Computed values

| crystal | space group | case | functional | remark | result | measured |
|---|---|---|---|---|---|---|
| TiRu2Al3 | Pm | - | r²SCAN | - | average distance from the Ru site to its first coordination shell 2.716 Å | - |
| Ag2ZnSiTe4 | I-4 | - | r²SCAN | - | a 6.333 Å; c-axis lattice parameter 11.92 Å; volumetric mass density 5.694 g/cm^3; average nearest-neighbour interatomic distance 2.617 Å | - |
| LaAgSi | I41md | - | GGA-PBEsol | - | near-Fermi-level density of states (DOS, window half-width ≈ 0.2 eV) 0.799 states/eV per atom | - |
| monoclinic Nb2V2CN3 | Pm, No. 6 | - | GGA-PBEsol | - | atomic volume 9.7 Å3/atom | - |
| trigonal Hf2SnS2Se4 | P3m1, No. 156 | - | HSE06+D3(BJ) | - | atomic volume 23.1 Å3/atom | - |
| tetragonal Ga2Se3 | I41md, No. 109 | - | r2SCAN+D3(BJ)-ATM | - | calculated E_gap 2.29 eV | Ga2Se3 (Cc): band gap = 2.28 eV (optical absorption edge) |
| tetragonal GaN | P42/mnm, No. 136 | - | revPBE0 | doubtful: it includes the strain energy of another functional's geometry | total energy per atom referenced to the wurtzite (B4) structure 48.45 meV atom⁻¹ | - |
| tetragonal SrZrO2S | P4mm, No. 99 | - | GGA-PBEsol | - | atomic volume 18.0 Å3/atom | - |
| orthorhombic LaZnGaAl2 | Imm2, No. 44 | - | r²SCAN | - | resistivity ρ at 300 K 25.5 μΩ cm | - |
| cubic Nb6VPt | Pm-3, No. 200 | - | GGA-PBEsol | - | polycrystalline Poisson's ratio ν (Hill average) 0.330; aggregate compressional wave velocity VP 5.607 km/s; transverse acoustic velocity vT in polycrystalline form 2.827 km/s; elastic Debye temperature θD 368.1 K | - |
| Y2RuZn2 | I4/mmm | - | BEEF-vdW | doubtful | near-Fermi-level density of states (DOS, window half-width ≈ 0.2 eV) 0.386 states/eV per atom | - |
| tetragonal Cd4HgSeTe4 | I-4, No. 82 | +2.4% uniaxial deformation along [110], cell otherwise fixed | HSE | - | average nearest-neighbour interatomic distance 2.777 Å; minimum first-shell coordination distance d_min of Se 2.698 Å; maximum first-shell bond length around selenium 2.708 Å | - |
| tetragonal Pt5Au | P4/mmm, No. 123 | ε_biax = -1.2% in the (001) plane | WC | - | calculated E_gap 0.00 eV | - |
| hexagonal HfBC | P63/mmc, No. 194 | - | PET-OMat-S (machine-learned potential) | - | atomic volume 9.4 Å3/atom | - |
| tetragonal Ti3WRu4 | P4/mmm, No. 123 | - | r²SCAN | - | near-Fermi-level density of states (DOS, window half-width ≈ 0.2 eV) 0.523 states/eV per atom | - |
| chalcopyrite BeSiAs2 | I-42d, No. 122 | - | LDA | - | calculated E_gap 0.87 eV | - |
| tetragonal ScNb2Al | P4/mmm, No. 123 | - | LAK | doubtful: the average over energy may be far from the value at the Fermi level itself, and can even change the other way | near-Fermi-level density of states (DOS, window half-width ≈ 0.2 eV) 0.641 states/eV per atom | - |
| L10 MnNi | P4/mmm, No. 123 | - | HSE | doubtful: it relaxed to a cell whose proportions differ from the given one's by over 8% | magnetization M 0.00 μ_B/atom | - |
| monoclinic InGeI2Br | Cm, No. 8 | - | HSE | - | atomic volume 38.1 Å3/atom | - |
| orthorhombic ordered Ga0.2Al0.8P | Imm2, No. 44 | - | GGA-PBEsol | - | bulk modulus B 87 GPa | - |
| tetragonal Mg2CdZn2S5 | I-4m2, No. 119 | - | MACE-MPA-0 (machine-learned potential) | - | E_form -1.01 eV atom⁻¹ | - |
| C15 NbCr2 | Fd-3m, No. 227 | ε_[001] = +0.8%, uniaxial | HSE | - | lowest ω_opt(Γ) (< 0 if imaginary) 196.3 cm⁻¹ | - |
| cubic ordered Zr0.5Ti0.5Zn2 | F-43m, No. 216 | ε_biax = +2.25% in the (001) plane | GGA-PBEsol | - | calculated E_gap 0.00 eV | - |
| hexagonal Zr3Rh2PdAl3 | P-62m, No. 189 | - | SevenNet-l3i5 (machine-learned potential) | - | atomic volume 17.6 Å3/atom | - |